First-principles data

[r2SCAN+rVV10] Dy3S8Tl4Y (R-3m, No. 166): mean atomic volume = 25.7 Å³ per atom
[r2SCAN] Sc4Zr (Cmmm, No. 65): mean atomic volume = 24.4 Å³ per atom
[r2SCAN+rVV10] Br3ClCuRb2 (Immm, No. 71): mean atomic volume = 29.8 Å³ per atom
[r2SCAN] TaCuAu2 (P4mm): mean atomic volume = 16.1 Å³ per atom
[r2SCAN+U] Ca3Fe2MnO8 (P21, No. 4): mean atomic volume = 11.7 Å³ per atom
[r2SCAN+rVV10] C14H6Br2O2 (P-1, No. 2): mean atomic volume = 11.4 Å³ per atom; vs observed: volume = 11.91 Å³/atom (100 K, diffraction)
[r2SCAN] Ce3Cr2N6 (I4/mmm, No. 139): mean atomic volume = 12.5 Å³ per atom
[r2SCAN] AgPt6Zn10 (P-31m, No. 162): mean atomic volume = 14.8 Å³ per atom
[r2SCAN] BiSnSr4 (P4/mmm, No. 123): mean atomic volume = 42.3 Å³ per atom
[r2SCAN] AgInTi (Cmcm, No. 63): mean atomic volume = 18.5 Å³ per atom
[r2SCAN] ScCuP2 (Fmm2): mean atomic volume = 15.2 Å³ per atom
[r2SCAN] Sr3Ni2Ga3 (C2/m): mean atomic volume = 24.3 Å³ per atom
[r2SCAN] Gd2MoO6 (I-42m, No. 121): mean atomic volume = 14.8 Å³ per atom
[r2SCAN] Ag2BaGa4Pd (R-3m, No. 166): mean atomic volume = 20.7 Å³ per atom
[r2SCAN+rVV10] Co5La12Rh (C2/m, No. 12): mean atomic volume = 30.2 Å³ per atom
[r2SCAN] Zr3N2 (R-3c): mean atomic volume = 14.5 Å³ per atom